Calculations on Y2SrF8 (C2/m, #12) (-0.5% strain applied along the [001] axis) with rev-vdW-DF2 yield an average volume per atom of 13 Å3/atom.

With DFT-HSE06, we obtain for AgW5 (Cmmm, #65) (biaxial ε∥ = -2%, (001) plane) an average volume per atom of 16 Å3/atom.

Calculations on Sn2TiSe4Te2 (C2/m) (at 1.5 GPa) with rVV10 yield an average volume per atom of 27 Å3/atom.

Calculations on ZnPdTi2 (I4/mmm, #139) with DFT-r2SCAN yield an average volume per atom of 15 Å3/atom.

Calculations on NbCoCuAl (F-43m) with PET-OMAD-S (machine-learned potential) yield an average volume per atom of 13 Å3/atom.

With DFT-PBEsol, we obtain for Hf4C3N (Pm-3m, #221) an average volume per atom of 12 Å3/atom.

Calculations on 2H-vanadium ditelluride with rVV10 yield an average volume per atom of 27 Å3/atom. When VTe2 (C2/m) is measured, the volume is 24.47 Å³/atom (diffraction).

Calculations on KYSe2 (C2/m) with PET-OMat-S (machine-learned potential) yield an average volume per atom of 30 Å3/atom.